MoSi₃C₄ in P3m1, neutral silicon vacancy defect (VSi) (site 1 of 3), 32 atoms per supercell, pure elements as reference / r²SCAN (remark: doubtful: it includes the strain energy of another functional's geometry) / formation energy 5.08 eV
WMoC2S2 in Cm, (010) surface, 5.6 Å film / PBE (remark: doubtful: it includes the strain energy of another functional's geometry) / surface energy -0.50 J/m2
GeSSe in P3m1 / PBE+D3(BJ) / lattice constant a 3.502 Å / lattice constant c 11.72 Å
TiMoC₂ (titanium molybdenum carbide) in R3̄m, (112̄0)-oriented surface, 7.6 Å thick layer / LDA / density of states within about 0.2 eV of the Fermi level 0.605 states/eV per atom
Zn₃CoBr₈ (zinc cobalt bromide), two-dimensional structure / r²SCAN / mean distance to the nearest neighbour 2.606 Å / height between the outermost atoms 2.959 Å / lattice constant a 7.503 Å / mean distance from Co to its 6 nearest neighbours 2.597 Å / mean distance from Zn to its 6 nearest neighbours 2.618 Å
CeZrO₂S₂ in R3m, two-dimensional structure, 1L nanosheet / PBE (remark: doubtful) / mean electron effective mass 3.23 m_e
MgZn₂SeTe₂(010) surface in Imm2, 4.3 Å thick layer / HSE06@PBE / electron affinity 3.28 eV
wurtzite cadmium selenide(101̄0) surface in P6₃mc, 7.6 Å thick layer / LDA (remark: doubtful: it includes the strain energy of another functional's geometry) / surface energy 0.44 J/m2
TeO3 in Pnma, (100) surface, 13.2 Å film / HSE06@PBE / computed band gap 1.67 eV; vs experimental value: bulk TeO3 (VF3-type rhombohedral (phase I, beta-TeO3), R-3c): band gap 3.25 eV (powder)
Na₂LiGa₃S₃Se₃(101̄0) surface in P31m, 5.6 Å thick layer / HSE06@PBE (remark: doubtful: the cells may differ in a second way, such as a distortion that only some of them made, so their differences needn't come from the stated change) / computed band gap 3.14 eV
HfPtSi₂ (hafnium platinum silicide) in Pmc2₁, neutral antisite silicon on the platinum sublattice (SiPt), 32 atoms per supercell, pure elements as reference / r²SCAN / formation energy 2.30 eV
CdHgTe₂ (cadmium mercury telluride) in P3m1, (112̄0)-oriented surface, 9.2 Å thick layer / LDA / computed band gap 1.02 eV
TaWS₄ (tantalum tungsten sulfide) in Cm, two-dimensional structure, layer count 2 / PBE+D3(BJ) / cleavage energy 0.60 J/m2
SiS2-type beryllium chloride / PBE+D3(BJ) / formation energy -1.48 eV/atom; vs experimental value: formation enthalpy -494 kJ/mol (SiS2 type)
WMoSe₂STe, two-dimensional structure / PBE / energy of mixing from WMoS3Te and WMoSe3Te as such sheets 7.141 meV/atom
Nb in Im-3m, (110) surface, 14.0 Å film / PBEsol / density of states within about 0.2 eV of the Fermi level 1.415 states/eV per atom